Computed values

DFT-PBE gives HfNb3Si3Ge (space group Pm) (+0.5% uniaxial strain along [010]) a lattice parameter a of 5.121 Å, a cell length b of 3.795 Å, a c-axis length of 6.700 Å, a ρ_calc of 7.831 g cm⁻³, a mean NN distance of 2.551 Å and a shortest Ge–X distance (X in the first shell) of 2.542 Å.
DFT-PBEsol gives tetragonal TaZrN2 (space group P4/mmm, no. 123) a formation enthalpy of -1.50 eV/atom.
DFT-PBE gives trigonal ordered AlAs0.5Sb0.5 (space group P3m1, no. 156) (+4.5% strain along [1-100], no Poisson relaxation) (remark: without LO-TO splitting) a maximum zone-center phonon frequency (no LO-TO splitting) of 330 cm-1.
PBE+D3(BJ) gives AlB2N3 (space group Cmc21) (+1.2% shear strain between [010] and [001]) a calculated Eg of 4.14 eV.
DFT (LDA) gives cubic Pb2FeCoO6 (space group Fm-3m, no. 225) (under 12 GPa) a lattice parameter a of 7.375 Å, a ρ_calc of 10.35 g cm⁻³, a mean NN distance of 1.995 Å, a shortest O–X distance (X in the first shell) of 1.842 Å, a distance from oxygen to the furthest atom in its first coordination sphere of 1.846 Å and a relative change in volume ΔV/V0 of -5.278 %.
DFT-PBE predicts that NiCu (space group I41/amd) (+2.25% biaxial strain in the (001) plane) has a DOS at the Fermi level of 1.074 states/eV per atom, an average band velocity magnitude at EF of 1.894 10⁵ m/s and an energy relative to the unstrained structure of 4.137 meV per atom.
PET-OMat-S (machine-learned potential) gives AgCo3 (space group Pmmm) a cell volume per atom of 12.7 Å³/atom.
DFT (LDA) predicts that tetragonal CuAuRe2O8 (space group I-4, no. 82) (remark: doubtful: it includes the strain energy of another functional's geometry) has a formation enthalpy of -1.26 eV/atom.
DFT (LDA) gives rhombohedral B2NP (space group R3m, no. 160) a formation enthalpy of -0.59 eV/atom.
MACE-MPA-0 (machine-learned potential) gives In2GaAs3 (space group I-4m2) a cell volume per atom of 27.8 Å³/atom.
HSE06@PBE predicts that Na2CaOF2 (space group P4/mmm) (-1% biaxial strain in the (001) plane) has a calculated direct band gap of 3.829 eV.
DFT-PBEsol gives rhombohedral Li2TiWO6 (space group R3, no. 146) (under 3 GPa) a lattice parameter a of 5.034 Å, a c-axis length of 13.84 Å, a ρ_calc of 5.601 g cm⁻³, a mean NN distance of 1.885 Å, a shortest Li–X distance (X in the first shell) of 2.052 Å and a distance from lithium to the furthest atom in its first coordination sphere of 2.203 Å.
PET-OMat-S (machine-learned potential) gives trigonal WCo2 (space group P-3m1, no. 164) a cell volume per atom of 12.9 Å³/atom.
DFT-PBEsol predicts that tetragonal SrCaZr2O6 (space group I-42m, no. 121) (ε_[001] = +2%, uniaxial) has a cell volume per atom of 13.5 Å³/atom.
DFT-PBEsol gives Bi2ScAlO6 (space group P4/mmm) a lowest ω_opt(Γ) (< 0 if imaginary) of -274.7 cm-1.
MACE-MPA-0 (machine-learned potential) gives ThCr2Si2-type BaNi2As2 (ε_[001] = +3%, uniaxial) a cell volume per atom of 20.4 Å³/atom.
DFT-PBEsol predicts that In2GaAlO6 (space group P-6m2) (+1% biaxial strain in the (0001) plane) has an energy relative to the unstrained structure of 2.113 meV per atom and a mean in-plane stress σ∥ (positive = tensile) of 2.840 GPa.
rev-vdW-DF2 gives tetragonal SrAl2Te4 (space group I422, no. 97) (using the BaAl2Te4 cell parameters) a c33 of 62.80 GPa, a c44 of 16.24 GPa, a Poisson's ratio (Voigt–Reuss–Hill average) of 0.241, a polycrystalline longitudinal sound velocity of 2.928 km s⁻¹, a vt (polycrystal) of 1.710 km s⁻¹ and an elastic-constant Debye temperature TD of 171.5 K.
BKS (force field) gives hexagonal silica (space group P6_522, no. 179) a cell volume per atom of 18.1 Å³/atom. Measurements on SiO2 (P3221) find a volume of 12.55 Å³/atom (diffraction).
AM05 gives MgZn4S3Se2 (space group R3m) a harmonic average of the effective mass of holes over crystal directions of 0.401 mₑ.
SevenNet-0 (machine-learned potential) predicts that monoclinic Mn4GaAlP4 (space group C2/m, no. 12) (remark: doubtful: it relaxed to a cell whose proportions differ from the given one's by over 8%) has a GH of 63.69 GPa and a Hill-averaged Young's modulus of 175.5 GPa.
GW (G0W0 from PBE) gives tetragonal barium titanate (space group P4mm, no. 99) (ε_[110] = -1.2%, uniaxial) a calculated direct band gap of 3.757 eV. In experiments on unstrained BaTiO3 (P4mm), the smallest direct gap is 3.05 eV (298 K, optical absorption).
SevenNet-l3i5 (machine-learned potential) gives K3B2Ta2NbO12 (space group Amm2) a cell volume per atom of 13.6 Å³/atom.
DFT-PBEsol gives a freestanding sheet of ordered W0.5Mo0.5Se2 (using the WMoS4 cell parameters) an electron affinity (EA) of 3.77 eV.
B3PW91 predicts that hexagonal SnSSe (space group P6_3mc, no. 186) (+0.8% equibiaxial strain in (0001)) has a calculated Eg of 1.57 eV. In the lab, SnSSe (alloy, P-3m1) shows a band gap of 1.59 eV (nanostructure, diffuse reflectance).
DFT (LDA) gives rhombohedral In2Ga2P3As (space group R3m, no. 160) (ε_[0001] = +3%, uniaxial) an energy relative to the unstrained structure of 8.240 meV per atom and a uniaxial stress σ (positive in tension) of 3.784 GPa.
GW (G0W0 from PBE) predicts that cubic sodium hexafluoroantimonate (space group Fm-3m, no. 225) has a calculated Eg of 9.96 eV.
DFT-r2SCAN predicts that trigonal HfTi2Mo3N6 (space group P3m1, no. 156) (+1.6% equibiaxial strain in (0001)) has an electronic DOS in a window of about ±0.4 eV centered on the Fermi energy of 0.405 states/eV per atom, an energy relative to the unstrained structure of 8.092 meV per atom and a mean in-plane stress σ∥ (positive = tensile) of 7.769 GPa.
SCAN gives orthorhombic GeZr2SiO8 (space group Imm2, no. 44) (remark: doubtful: it includes the strain energy of another functional's geometry) a total energy minus that of the Cmm2 configuration in which 60% of pairs are unlike of 4.420 meV per atom.
DFT-r2SCAN predicts that trigonal CSi3 (space group P3m1, no. 156) (biaxially strained by +1% in the (0001) plane, cell otherwise fixed) has a mean NN distance of 2.033 Å, a shortest Si–X distance (X in the first shell) of 1.910 Å and a distance from silicon to the furthest atom in its first coordination sphere of 2.356 Å.
MS2 predicts that tetragonal MgSn5O6 (space group P4mm, no. 99) has a CBM effective mass of 0.35 mₑ.
HSE06+D3(BJ)-ATM gives monoclinic Sc4AlInN6 (space group Pm, no. 6) a calculated direct band gap of 1.998 eV.